Crystal	Space group	Case	Theory	Remark	Result	measured
Ag5CuSn2	Immm	+1.6% biaxial strain in the (010) plane	DFT-PBE	-	density of states within about 0.2 eV of the Fermi level 0.332 states/eV per atom; energy relative to the unstrained cell 2.290 meV/atom; mean in-plane stress, positive in tension 1.135 GPa	-
silver(I) iodide (AgI)	F-43m	zinc-blende starting geometry	SCAN	-	energy relative to the wurtzite structure 0.54 meV/atom	-
Ca2CoAg	P4/mmm	-	DFT-PBE	doubtful: the run may have ended in a false, metastable or unconverged electronic or spin state	net moment 0.0 μB/atom	-
AgInAsCl	I2_12_12_1	biaxially strained by -2% in the (001) plane	DFT-PBE	-	lattice constant a 6.149 Å; lattice constant b 6.577 Å; lattice constant c 11.56 Å; density 4.730 g/cm³; mean distance to the nearest neighbour 2.594 Å; shortest distance from Ag to its first shell of neighbours 2.535 Å	-
CsTlF3	Pm-3m	-	DFT-PBE	-	Poisson's ratio (Hill average) 0.333; longitudinal speed of sound in a polycrystal 3.243 km/s; transverse speed of sound in a polycrystal 1.622 km/s; elastic Debye temperature 193.3 K	-
Ti6TaVC4	Cm	at 6 GPa	SevenNet-0 (machine-learned potential)	-	volume 13 Å³/atom	-
wurtzite GaN	P63mc	at 16 GPa	DFT-PBEsol	-	change in volume -6.992 %	-
CaCrF5	C2/c	-	PBE+U	-	lattice constant a 9.082 Å; lattice constant b 6.566 Å; lattice constant c 7.675 Å; β of the conventional cell 115.0 °	a = 9.005, b = 6.472, c = 7.533 Å (crystal structure refinement, on the paper's own axes)
ordered In0.25Ga0.5Al0.25Sb	R3m	-3% strain along the [11-20] axis, no transverse cell relaxation	DFT-PBEsol	-	mean distance to the nearest neighbour 2.651 Å; shortest distance from Ga to its first shell of neighbours 2.633 Å; longest distance from Ga to its first shell of neighbours 2.664 Å	-
NaYS2	R-3m	-	DFT-PBE	-	elastic constant C33 66.96 GPa; elastic constant C44 23.01 GPa; Poisson's ratio (Hill average) 0.235; longitudinal speed of sound in a polycrystal 5.170 km/s; transverse speed of sound in a polycrystal 3.043 km/s; elastic Debye temperature 353.4 K	-
EuIrGe	Pnma	-	PBE+U	-	lattice constant a 7.493 Å; lattice constant b 4.523 Å; lattice constant c 7.269 Å	-
ordered Mg0.5Cd0.5F2	Cmmm	biaxially strained by +3% in the (010) plane	PET-OMAD-S (machine-learned potential)	without LO-TO splitting	top optical phonon 461 cm-1	-